Simulation summary

PET-OMAD-S (machine-learned potential) gives β-brass (ZnCu) a volume per atom of 12.3 Å3/atom. Measurements on it find a volume of 12.77 Å³/atom (diffraction).
DFT (LDA) gives Ni$_2$IrCoSi$_8$ (No. 12) a volume per atom of 13.2 Å3/atom.
MACE-MPA-0 (machine-learned potential) gives GaCo$_3$NbTa (No. 187) a volume per atom of 13.2 Å3/atom.
MACE-MPA-0 (machine-learned potential) predicts that Co$_6$Ir (No. 12) has a volume per atom of 11.6 Å3/atom.
PW91 predicts that B33 ZrNi (Cmcm) has a volume per atom of 16.7 Å3/atom. Experiment gives it a volume of 16.65 Å³/atom (diffraction).
DFT-PBE gives tetragonal PdBi$_2$ a volume per atom of 25.5 Å3/atom. As measured, PdBi2 (I4/mmm) has a volume of 24.46 Å³/atom (diffraction).
EAM (force field) gives Co2Ni2Cu3Pd (Pmm2) a volume per atom of 11.9 Å3/atom.
DFT-PBE predicts that body-centered cubic vanadium has a volume per atom of 13.5 Å3/atom. Experiment gives V (Im-3m) a volume of 13.94 Å³/atom (diffraction).
MACE-MPA-0 (machine-learned potential) gives gamma-TaNO a volume per atom of 13.9 Å3/atom. Experiment gives it a volume of 13.51 Å³/atom (diffraction).
DFT (LDA) gives MoWS$_4$ (No. 59) a volume per atom of 17.0 Å3/atom.
DFT-PBE predicts that ScTiN2 (Pmmn) has a volume per atom of 10.5 Å3/atom.
SevenNet-0 (machine-learned potential) predicts that Mn (manganese) (No. 229) has a volume per atom of 11.0 Å3/atom. In experiments on Mn (I-43m), the volume is 12.20 Å³/atom (diffraction).
DFT-PBE gives B2 GaCo (No. 221) a volume per atom of 12.1 Å3/atom. As measured, GaCo (Pm-3m) has a volume of 11.98 Å³/atom (diffraction).
PET-MAD-S 1.6 (machine-learned potential) predicts that Al$_3$InP$_3$As (No. 8) has a volume per atom of 22.4 Å3/atom.
SevenNet-0 (machine-learned potential) gives alpha-quartz silica (No. 154) a volume per atom of 13.4 Å3/atom. In the lab, SiO2 (P3221) shows a volume of 12.57 Å³/atom (diffraction).
MACE-MPA-0 (machine-learned potential) gives In2GaAlSb3As (Amm2) a volume per atom of 31.2 Å3/atom.